Sc$_8$Ge$_4$O (space group R-3m, no. 166), at 5 GPa
functional: mTASK
remark: doubtful: the average over energy may be far from the value at the Fermi level itself, and can even change the other way
average DOS within approximately ±0.4 eV of the Fermi level: 0.743 states/eV per atom

high-temperature tetragonal La$_2$NiO$_4$, +1.8% shear strain between [100] and [001]
functional: r²SCAN
remark: not the ground state
average DOS within approximately ±0.2 eV of the Fermi level: 0.035 states/eV per atom
spin polarisation near the Fermi level: 38.97 %
largest atomic spin magnetic moment: 1.659 μB
energy relative to the unstrained structure: 0.982 meV atom⁻¹
shear stress: 1.300 GPa
experimental value: unstrained La2NiO4 (P42/ncm): ordered moment 1.7 μB (for Ni, roughly)